DFT results

When NbC (Fm-3m) is measured, the volume is 11.16 Å³/atom (diffraction). At the DFT (PBE) level, cubic NbC shows an average volume per atom of 11 A^3/atom.